Within mBJ, xenotime-type LuPO4 is found to have a calculated band gap of 8.39 eV. In the lab, it shows an optical gap of 8.6 eV (host exciton creation energy).
Al2 Lu1 O6 Sc1 in No. 14 (pressurized to 12 GPa) was studied in HSE, where its calculated band gap equals 4.92 eV.
Within GGA-PBEsol, Ce2 Hf1 O6 in No. 71 is found to have a calculated band gap of 1.98 eV.
TlPbCl2Br in Pmma was studied in HSE06@PBE, where its calculated band gap equals 2.68 eV.
Ca1 O6 Sr1 Ti1 Zr1 in No. 112 (uniaxially strained by +1% along [001]) was studied in HSE, where its calculated band gap equals 4.43 eV.
Within WC, Cd2 Mg1 S4 Zn1 in No. 156 (P3m1 site ordering, fraction of unlike pairs = 20%) is found to have a calculated band gap of 1.54 eV.
Within DFT-LDA, Ge2NBr in Pmn21 (on the lattice of Ge2NCl) is found to have a calculated band gap of 0.25 eV.
Within GGA-PBEsol, Ge1 Si1 in No. 11 (+1% biaxial strain parallel to (001)) is found to have a calculated band gap of 0.39 eV. When Si0.5Ge0.5 (alloy, amorphous) is measured, the optical gap is 1.45 eV (film, hydrogenated a-Si,Ge:H, about 50 at.% Ge, glow discharge, Tauc plot).